hafnium zirconate in R-3m, No. 166; r2SCAN; calculated lowest direct bandgap 4.222 eV
Pt₃Ir₅Si₈ in Cm, No. 8; LDA; DOS near EF (about ±0.4 eV) 0.183 states/eV per atom
W₂S₃Se, 2D form, uniaxially strained in-plane by +0.5%, normal to a shortest lattice vector; HSE06 (remark: doubtful); valence band maximum below the vacuum level 5.72 eV
WSeTe, 2D form; HSE06@PBE; calculated Eg 1.62 eV
VMnB₄ in Pmmm, No. 47; PBE; DOS near EF (about ±0.2 eV) 0.414 states/eV per atom; spin polarisation of the electronic states near the Fermi level 8.13 %; maximum site-projected spin moment 1.677 μB
Sb2S3 in R-3m; LDA; V/N 22.7 Å³ per atom; vs experiment: Sb2S3 (Pnma): volume 24.25 Å³/atom (173 K, diffraction)
InAlN₂ in P3m1, No. 156, P = 15 GPa; PBEsol (remark: doubtful); static relative permittivity 9.8
GaScAl₂O₆ in R3, No. 146; PBE; a 5.032 angstrom; unit-cell parameter c 13.50 angstrom; crystal density 4.452 g cm⁻³; nearest-neighbor distance averaged over all atoms 1.928 angstrom; minimum first-shell coordination distance d_min of O 1.896 angstrom; d_max from O to its first coordination shell 2.200 angstrom
C₃Si₂ in R3m, No. 160; HSEsol; calculated lowest direct bandgap 2.793 eV
SrAl₂SnO₆ in R32, No. 155; revPBE; calculated lowest direct bandgap 0.749 eV
PbAl₂HfO₆ in P4/mmm, No. 123; LDA; calculated Eg 2.07 eV
elemental selenium in C2/m, No. 12, P = 3 GPa; r2SCAN; d_max from Se to its first coordination shell 3.053 angstrom; volume change -4.802 %
cadmium selenate in Cmcm, No. 63, uniaxially strained by +2.25% along [100], zero transverse strain; PBE; hole conductivity effective mass (directional harmonic mean) 1.780 m₀; total energy per atom referenced to zero strain 2.609 meV/atom; σ (uniaxial, tension positive) 2.374 GPa
Pb₂Zn₂Se₃Te in Pm, No. 6; PET-OMAD-S (machine-learned potential); Voigt–Reuss–Hill shear modulus 15.85 GPa; Hill Young's modulus EH 42.07 GPa
phenacite-type trigermanium tetranitride, biaxial ε∥ = +2.4%, (0001) plane; PBEsol; me* 0.21 m₀
mercury(II) sulfide in P3₁21, No. 152; LDA; V/N 20.0 Å³ per atom; vs experiment: volume 23.55 Å³/atom (diffraction)